## SnI3F (Pnma, No. 62), 4.5 GPa
r2SCAN+SOC results
calculated bandgap: 0.33 eV

## Mg2Ti2Ir2InAl (P-4m2), +1% biaxial strain in the (001) plane
evGW0@r2SCAN results
calculated bandgap: 1.28 eV

## SnSSe (Ima2, No. 46), Ima2 site ordering, fraction of unlike pairs = 71%
rVV10 results
calculated bandgap: 1.22 eV
measured: SnSSe (alloy, P-3m1): band gap 1.59 eV (nanostructure, diffuse reflectance)

## Ca2In (P-62m), on the lattice of Sr2In
HSE06 results
calculated bandgap: 0.00 eV

## rock-salt ZnO (Fm-3m), -0.5% uniaxial strain along [111]
HSEsol results
calculated bandgap: 2.64 eV
measured: unstrained ZnO (wurtzite, P63mc): band gap 3.2 eV

## Mg2ZnSe2Te (I-4m2, No. 119)
HSE06 results
calculated bandgap: 2.51 eV

## Ti3Ir2NiGa2Al (Amm2, No. 38)
BEEF-vdW results
calculated bandgap: 0.00 eV

## CsHSb2MoO9 (P21/c, No. 14), keeping the CsHP2MoO9 lattice
HSE06 results
calculated bandgap: 3.92 eV

## Al6P4SbAs (C222, No. 21)
HSE06 results
calculated bandgap: 1.80 eV

## WAu4 (I4/m), +2% uniaxial strain along [100]
LDA results
calculated bandgap: 0.00 eV

## Nb2TaIrO8 (Imm2)
PBEsol results
calculated bandgap: 0.00 eV

## CdSc2CSn (P4/mmm, No. 123)
r2SCAN results
calculated bandgap: 0.00 eV

## Ta5Sb (P-62m, No. 189)
HISS+SOC results
calculated bandgap: 0.00 eV

## MoCr2InB4 (Pmmm, No. 47)
vdW-DF2 results
calculated bandgap: 0.00 eV

## Rb2NaTa3Se9 (P-3m1, No. 164)
MS2 results
calculated bandgap: 0.00 eV

## C5H12Cl2N4OZn (P-1, No. 2), 3 GPa
DD-PBE0 results
calculated bandgap: 7.20 eV